When AgHg2GaSe2S2 (Fmm2) is calculated with r2SCAN meta-GGA, the D_calc is 6.536 g/cm^3, the average nearest-neighbor distance ⟨dNN⟩ is 2.433 Å, the lattice parameter a is 8.412 Å, the unit cell dimension b is 8.456 Å, the cell parameter along the c axis is 11.44 Å and the average distance from Se to its 4 nearest neighbors is 2.600 Å.

We ran r2SCAN meta-GGA on Sn5Si3C4Ge4 (Cm) and found that its D_calc is 5.551 g/cm^3, its average nearest-neighbor distance ⟨dNN⟩ is 2.127 Å, its lattice parameter a is 12.20 Å, its unit cell dimension b is 7.588 Å, its cell parameter along the c axis is 8.914 Å and its conventional unit-cell parameter β is 132.5 deg.

We ran HSE06 hybrid DFT on Zn6Hg2S6TeSe (Imm2) and found that its D_calc is 5.418 g/cm^3, its average nearest-neighbor distance ⟨dNN⟩ is 2.397 Å, its lattice parameter a is 8.006 Å, its unit cell dimension b is 8.028 Å, its cell parameter along the c axis is 11.37 Å and its average distance from Se to its 4 nearest neighbors is 2.494 Å.

We ran r2SCAN meta-GGA on intermetallic Mg12Zn2InGa3 (P-6) and found that its D_calc is 3.453 g/cm^3, its average nearest-neighbor distance ⟨dNN⟩ is 2.833 Å, its lattice parameter a is 7.893 Å, its cell parameter along the c axis is 6.653 Å, its average distance from Ga to its 11 nearest neighbors is 3.003 Å and its average distance from In to its 11 nearest neighbors is 3.079 Å.

We ran r2SCAN meta-GGA on VMoSi2Ge2 (Aem2) and found that its D_calc is 6.953 g/cm^3, its average nearest-neighbor distance ⟨dNN⟩ is 2.598 Å, its lattice parameter a is 9.117 Å, its unit cell dimension b is 4.566 Å, its cell parameter along the c axis is 7.994 Å and its average distance from Ge to its 10 nearest neighbors is 2.653 Å.

When RbMnBr3 (rubidium manganese bromide) (P63/mmc) is calculated with r2SCAN meta-GGA (remark: not the ground state), the D_calc is 3.973 g/cm^3, the average nearest-neighbor distance ⟨dNN⟩ is 2.898 Å, the lattice parameter a is 7.523 Å, the cell parameter along the c axis is 6.483 Å and the average distance from Rb to its 12 nearest neighbors is 3.841 Å. Experiment gives it a density of 4 g/cm³ (CsNiCl3 type, X-ray diffraction) and a = 7.56, c = 6.35 Å (diffraction).

We ran r2SCAN meta-GGA on intermetallic VSn2 (P6222) and found that its D_calc is 8.104 g/cm^3, its average nearest-neighbor distance ⟨dNN⟩ is 2.891 Å, its lattice parameter a is 5.258 Å, its cell parameter along the c axis is 7.405 Å and its average distance from Sn to its 10 nearest neighbors is 2.982 Å.

We ran DFT (PBEsol) on CaRu2S4O2 (C2) and found that its D_calc is 4.576 g/cm^3, its average nearest-neighbor distance ⟨dNN⟩ is 2.149 Å, its lattice parameter a is 5.983 Å, its unit cell dimension b is 10.01 Å, its cell parameter along the c axis is 4.888 Å and its conventional unit-cell parameter β is 93.77 deg.

We ran r2SCAN meta-GGA on Cu6AsPS4Se4 (Amm2) and found that its D_calc is 5.031 g/cm^3, its average nearest-neighbor distance ⟨dNN⟩ is 2.253 Å, its lattice parameter a is 7.539 Å, its unit cell dimension b is 7.659 Å, its cell parameter along the c axis is 10.65 Å and its average distance from As to its 4 nearest neighbors is 2.332 Å.

We ran HSE06 hybrid DFT on Ba4AgAuO4F2 (C2/m) and found that its D_calc is 5.804 g/cm^3, its average nearest-neighbor distance ⟨dNN⟩ is 2.344 Å, its lattice parameter a is 18.14 Å, its unit cell dimension b is 4.194 Å, its cell parameter along the c axis is 7.255 Å and its conventional unit-cell parameter β is 97.59 deg.

We ran r²SCAN+rVV10 on Mo2Sn2Se7S (Pm) and found that its D_calc is 6.016 g/cm^3, its average nearest-neighbor distance ⟨dNN⟩ is 2.561 Å, its lattice parameter a is 6.530 Å, its unit cell dimension b is 3.452 Å, its cell parameter along the c axis is 12.42 Å and its conventional unit-cell parameter β is 90.03 deg.

When ordered ZrSe0.75S0.25 (I4mm) is calculated with r2SCAN meta-GGA, the D_calc is 6.512 g/cm^3, the average nearest-neighbor distance ⟨dNN⟩ is 2.697 Å, the lattice parameter a is 5.142 Å, the cell parameter along the c axis is 12.22 Å, the average distance from S to its 6 nearest neighbors is 2.793 Å and the average distance from Se to its 6 nearest neighbors is 2.838 Å.

When SrMoWS6 (strontium molybdenum tungsten sulfide) (C2) is calculated with r2SCAN meta-GGA, the D_calc is 4.343 g/cm^3, the average nearest-neighbor distance ⟨dNN⟩ is 2.395 Å, the average distance from W to its 7 nearest neighbors is 2.463 Å and the average distance from Mo to its 7 nearest neighbors is 2.472 Å.

When Ca2AgAu3Si2S8 (P2) is calculated with r2SCAN meta-GGA, the D_calc is 4.918 g/cm^3, the average nearest-neighbor distance ⟨dNN⟩ is 2.280 Å, the lattice parameter a is 6.319 Å, the unit cell dimension b is 6.932 Å, the cell parameter along the c axis is 8.418 Å and the conventional unit-cell parameter β is 91.74 deg.

When intermetallic CrWOs6 (P-3m1) is calculated with r2SCAN meta-GGA, the D_calc is 20.42 g/cm^3, the average nearest-neighbor distance ⟨dNN⟩ is 2.636 Å, the lattice parameter a is 5.465 Å, the cell parameter along the c axis is 8.657 Å and the average distance from Cr to its 12 nearest neighbors is 2.687 Å.

When intermetallic TaVPt6 (Pmm2) is calculated with r2SCAN meta-GGA, the D_calc is 19.19 g/cm^3, the average nearest-neighbor distance ⟨dNN⟩ is 2.729 Å, the average distance from V to its 12 nearest neighbors is 2.765 Å and the average distance from Ta to its 12 nearest neighbors is 2.784 Å.

We ran r2SCAN meta-GGA on intermetallic Pd3Au5 (Cmmm) and found that its D_calc is 16.37 g/cm^3, its average nearest-neighbor distance ⟨dNN⟩ is 2.829 Å, its lattice parameter a is 7.948 Å, its unit cell dimension b is 8.158 Å, its cell parameter along the c axis is 4.081 Å and its average distance from Au to its 12 nearest neighbors is 2.862 Å.

We ran r2SCAN meta-GGA on Ag4Hg2Sn2SeS7 (P1) and found that its D_calc is 5.669 g/cm^3, its average nearest-neighbor distance ⟨dNN⟩ is 2.472 Å, its lattice parameter a is 6.818 Å, its unit cell dimension b is 7.239 Å, its cell parameter along the c axis is 8.151 Å and its average distance from Se to its 4 nearest neighbors is 2.646 Å.

When Sb2SnTeSe4 (P1) is calculated with HSE06+D3, the D_calc is 4.725 g/cm^3, the average nearest-neighbor distance ⟨dNN⟩ is 2.583 Å, the lattice parameter a is 6.770 Å, the unit cell dimension b is 6.950 Å, the cell parameter along the c axis is 7.168 Å and the average distance from Se to its 2 nearest neighbors is 2.573 Å.

We ran r2SCAN meta-GGA on VCr3Mo2Ge2 (vanadium chromium molybdenum germanide) (C2) and found that its D_calc is 8.603 g/cm^3, its average nearest-neighbor distance ⟨dNN⟩ is 2.412 Å, its average distance from Mo to its 14 nearest neighbors is 2.745 Å and its average distance from V to its 14 nearest neighbors is 2.743 Å.

When intermetallic Ni3PdCu (Cmcm) is calculated with DFT (PBEsol), the D_calc is 10.03 g/cm^3, the average nearest-neighbor distance ⟨dNN⟩ is 2.488 Å, the lattice parameter a is 3.566 Å, the unit cell dimension b is 17.80 Å, the cell parameter along the c axis is 3.611 Å and the average distance from Pd to its 12 nearest neighbors is 2.566 Å.

We ran HSE06 hybrid DFT on LaScTa2O8 (lanthanum scandium tantalum oxide) (P2) and found that its D_calc is 7.280 g/cm^3, its average nearest-neighbor distance ⟨dNN⟩ is 1.975 Å, its lattice parameter a is 5.094 Å, its unit cell dimension b is 5.731 Å, its cell parameter along the c axis is 5.279 Å and its conventional unit-cell parameter β is 94.25 deg.

We ran HSE06 hybrid DFT on RbKCu2H4 (rubidium potassium copper hydride) (F-43m) and found that its D_calc is 3.614 g/cm^3.

When intermetallic Mn4IrPt3Sn4 (P-43m) is calculated with r2SCAN meta-GGA, the D_calc is 10.29 g/cm^3, the average nearest-neighbor distance ⟨dNN⟩ is 2.665 Å, the lattice parameter a is 6.194 Å, the average distance from Pt to its 8 nearest neighbors is 2.690 Å and the average distance from Ir to its 8 nearest neighbors is 2.659 Å.